Computed values

formula, space group, case, method, remark, result, experiment
TaWSi, P-62m, -, OFR2, -, formation energy -0.41 eV/atom, -
tantalum disulphide, R-3m, -1% [11-20] uniaxial strain, HSE03, -, calculated band gap 0.00 eV, -
intermetallic MnAl2, P4/mmm, -, GGA-PBEsol, -, lattice constant a 4.205 Å; lattice constant c 2.645 Å; density 3.867 g/cm³; mean distance to the nearest neighbour 2.484 Å, -
KErS2 (potassium erbium sulfide), P63/mmc, -, PET-OMat-S (machine-learned potential), without LO-TO splitting, highest zone-center phonon 284 cm-1, -
Au4MnSe4 (gold manganese selenide), I-42m, -, r²SCAN, -, density of states within about 0.2 eV of the Fermi level 0.467 states/eV per atom; spin polarisation near the Fermi level 31.73 %; largest spin moment on one atom 4.303 μB, -
STeW, P63mc, -, rev-vdW-DF2, -, shear modulus (Hill average) 41.20 GPa; Young's modulus (Hill average) 98.21 GPa; elastic constant C11 185.5 GPa; elastic constant C12 35.13 GPa; elastic constant C13 12.96 GPa, -
Pt2Zr2O, P4/mmm, -, GGA-PBEsol, -, volume 15.6 Å³/atom, -
Bi3Se4 (bismuth selenide), R-3m, "under biaxial strain of -3% in the (0001) plane, other dimensions fixed", r2SCAN+D3(BJ), -, "density of states within about 0.2 eV of the Fermi level 0.453 states/eV per atom; energy relative to the unstrained cell 19.83 meV/atom; mean in-plane stress, positive in tension -3.665 GPa", -
ordered Ga0.5In0.5As, Pmc21, -, HSE, -, volume 25.6 Å³/atom, -
Ti3SnO8, P2, -, PET-OMat-S (machine-learned potential), -, volume 11.0 Å³/atom, -
K2NiF4-type Ca2GeO4, I4/mmm, -, GGA-PBEsol, -, volume 11.6 Å³/atom, "Ca2GeO4 (Pnma): volume 14.46 Å³/atom (295 K, diffraction)"
intermetallic SrAu5Zn, I-4m2, under 10 GPa pressure, TM, doubtful, density of states within about 0.2 eV of the Fermi level 0.417 states/eV per atom, -
Sc3C2 (scandium carbide), R-3m, under 15 GPa pressure, SCAN+rVV10, -, density of states within about 0.2 eV of the Fermi level 0.440 states/eV per atom, -
CdMnS2 (cadmium manganese sulfide), Cm, under biaxial strain of -1% in the (100) plane, GGA-PBEsol, -, "largest spin moment on one atom 4.073 μB; energy relative to the unstrained cell 1.381 meV/atom; mean in-plane stress, positive in tension -0.934 GPa", -
Cd4Cu2OS5, C2/m, in the unit cell of Ca4Cu2S5O, PBEsol+DMFT, -, largest lasting moment of a d shell in the paramagnet 0.024 μB; largest instantaneous moment of a d shell 0.543 μB; mass enhancement of the quasiparticles 1.032, -
VNi2Al, P4/mmm, -1% biaxial strain in the (001) plane, MS-PBEl, -, "density of states within about 0.2 eV of the Fermi level 0.899 states/eV per atom; mean Fermi velocity 3.182 10⁵ m/s; energy relative to the unstrained cell 0.894 meV/atom; mean in-plane stress, positive in tension -1.831 GPa", -